Simulation summary

formula  symmetry  system  observed  method  remark  result
Ce2GaSb4As  I4mm  ε_biax = -3.6% in the (001) plane, all other strains zero  -  r2SCAN meta-GGA  -  strain energy Es 39.17 meV atom⁻¹; mean in-plane stress σ∥ (positive = tensile) -7.426 GPa
LiIn  Fd-3m  at the lattice parameters of LiCd  -  DFT-LDA  -  density of states within about 0.2 eV of the Fermi energy 0.134 states/eV per atom
Ta2Se5  Cmmm  at 0.5 GPa  -  GGA-PBE  doubtful: the average over energy may be far from the value at the Fermi level itself, and can even change the other way  density of states within about 0.2 eV of the Fermi energy 0.597 states/eV per atom
In3Sn  Cm  -  -  r2SCAN meta-GGA  -  formation energy from the elements 0.0 eV per atom
Sr3CdF8  Pm-3m  -  -  GGA-PBE  without LO-TO splitting  highest Γ-point phonon frequency 351 cm-1
ordered InP0.5As0.5  R3m  -  -  SevenNet-0 (machine-learned potential)  -  mean atomic volume 28 Å³ per atom
AsTaO4  Cmmm  -  -  GGA-PBE  -  mean atomic volume 12 Å³ per atom
Sc2Ni2SnSe  R3m  -  -  PET-OMat-S (machine-learned potential)  -  C44 46.52 GPa
β-tin-type InSb  I-4m2  -0.8% biaxial strain in the (001) plane  -  GGA-PBEsol  -  out-of-plane strain normal to (001) 0.319 %
rock-salt zirconium(III) nitride  Fm-3m  -  C44 138 GPa (295 K, neutron scattering), Poisson's ratio 0.25, Debye temperature 515 K (B1, calorimetric, computed per mole of metal atoms, not per mole of all atoms, low-temperature specific heat)  rVV10  -  C33 515.1 GPa; C44 112.9 GPa; polycrystalline Poisson's ratio ν (Hill average) 0.251; speed of sound (longitudinal, polycrystalline) 7.849 km s⁻¹; speed of sound (shear waves, polycrystal) 4.527 km s⁻¹; θD from elastic constants 646.6 K
ordered Mg0.6Zn0.4O  I4/mmm  at 20 GPa  -  vdW-DF-cx  -  mean atomic volume 9 Å³ per atom
Sc2InAlO6  R3  -  -  DFT-LDA  -  electron effective mass 0.46 m0